Simulation summary

Compound & Symmetry & System & Method & Result & lab value \\
\hline
Nb3Co3SnGeSi2 & Pm & - & PET-OMat-S (machine-learned potential) & lowest q = 0 optical phonon frequency ν_opt (minus sign if imaginary) 85.75 cm-1 & - \\
bismuth antimonide (BiSb) & F-43m & - & MACE-MPA-0 (machine-learned potential) & enthalpy of formation 0.22 eV/atom & - \\
gallium monoarsenide (GaAs) & P6_3mc & in the unit cell of InAs & PET-OMAD-S (machine-learned potential) & second-order elastic constant C44 25.86 GPa; VRH Poisson's ratio 0.028; longitudinal wave speed cL in a polycrystal 3.669 km s⁻¹; transverse elastic wave velocity in the polycrystal 2.557 km s⁻¹; Debye temperature ΘD from the average sound velocity 271.5 K & unstrained GaAs (F-43m): Poisson's ratio 0.244 (isotropic average of measured elastic constants), longitudinal speed of sound 5.12 km/s, transverse speed of sound 3.35 km/s (single crystal, 300 K, piezoelectrically active shear mode); unstrained GaAs (cubic, F-43m): Debye temperature 344 K \\
GeSiC & Imm2 & under biaxial strain of +1% in the (001) plane & DFT (PBEsol) & maximum first-shell C–neighbour separation r_max 2.046 Å; out-of-plane strain ε⊥ for the (001) orientation -0.843 % & - \\